zinc-blende ZnS in F-43m, +0.8% biaxial strain in the (001) plane
functional: PBEsol
V/N: 19 A^3/atom
observed: unstrained ZnS (F-43m): volume 19.09 Å³/atom (diffraction)

tetragonal Hg2SeTe in P-4m2
functional: PBEsol
remark: doubtful
V/N: 32 A^3/atom

tetragonal FePt2Ni in P4/mmm, uniaxial strain ∥ [001]: -2.4%
functional: EAM (force field)
V/N: 13 A^3/atom

Ge5Sn in I-4m2
functional: PET-MAD-S 1.6 (machine-learned potential)
V/N: 25 A^3/atom

tetragonal ZnLiAl in P4mm
functional: PBE
V/N: 17 A^3/atom

trigonal In2CrO6 in P-31m, uniaxial strain ∥ [0001]: -1.5%
functional: PBEsol
V/N: 11 A^3/atom

monoclinic Sc4HfZrSi2O14 in Cm
functional: PBE
V/N: 13 A^3/atom

LuGa2AlO6 in Cm
functional: SevenNet-l3i5 (machine-learned potential)
V/N: 12 A^3/atom

cubic Cr2CoGa in Fm-3m
functional: RPBE
V/N: 13 A^3/atom

simple cubic elemental bismuth
functional: RPBE
V/N: 36 A^3/atom
observed: Bi (R-3m): volume 35.39 Å³/atom (diffraction)

tetragonal Ba2TiNbO6 in P4/mmm
functional: PBE
V/N: 14 A^3/atom

tetragonal HfSiS in P4/nmm
functional: LDA
V/N: 16 A^3/atom
observed: volume 16.52 Å³/atom (diffraction)

trigonal In5BN6 in P3m1
functional: PET-OMAD-S (machine-learned potential)
V/N: 14 A^3/atom

Al2SeS in P-6m2, at 1 GPa
functional: LDA
V/N: 22 A^3/atom

trigonal Mo2SSe3 in P3m1
functional: PBE+D3(BJ)
V/N: 19 A^3/atom

orthorhombic SnSiO4 in Cmmm
functional: rigid-ion Morse (force field)
V/N: 10 A^3/atom

HgZn4S3Se2 in Cm, -1% biaxial strain in the (0001) plane
functional: PET-MAD-S 1.6 (machine-learned potential)
V/N: 22 A^3/atom

trigonal Ti3CN2 in P-3m1
functional: PET-OMAD-S (machine-learned potential)
V/N: 9 A^3/atom

orthorhombic PbSnPF in Amm2, under an applied pressure of 4 GPa
functional: PBEsol
V/N: 21 A^3/atom

cubic FeIrMn2 in Fm-3m, uniaxial strain ∥ [001]: -1%
functional: PBE
V/N: 13 A^3/atom

orthorhombic potassium metaniobate
functional: PET-OMat-S (machine-learned potential)
V/N: 14 A^3/atom
observed: volume 12.94 Å³/atom (diffraction)

FeMnNi in Fmm2, -1% uniaxial strain along [100]
functional: PBE
V/N: 11 A^3/atom

AlInO3 in R3c
functional: LDA
V/N: 10 A^3/atom

tetragonal SrPbF4 in P4/nmm
functional: SevenNet-0+D3(BJ) (machine-learned potential)
V/N: 16 A^3/atom

Pb4MnS2Te3 in C2/m, +2% biaxial strain in the (001) plane
functional: CHGNet 0.3.0 (machine-learned potential)
V/N: 31 A^3/atom

monoclinic Mg5ZnO6 in C2/m
functional: rigid-ion Morse (force field)
V/N: 9 A^3/atom

orthorhombic gallium orthotantalate in Cmc21, (010)-plane biaxial strain: +1%
functional: PET-OMat-S (machine-learned potential)
V/N: 13 A^3/atom

monoclinic K4CuAgP2 in C2/m, (100)-plane biaxial strain: +1%
functional: SevenNet-l3i5 (machine-learned potential)
V/N: 28 A^3/atom

tetragonal BaCrSb2 in I4/mmm
functional: PBEsol
V/N: 29 A^3/atom

rock-salt CaSe in Fm-3m
functional: PBE
V/N: 27 A^3/atom

HfWTi2O8 in Imm2, -2.4% uniaxial strain along [010]
functional: SevenNet-l3i5 (machine-learned potential)
V/N: 11 A^3/atom

HgCdSSe in P3m1
functional: Stillinger-Weber (force field)
V/N: 26 A^3/atom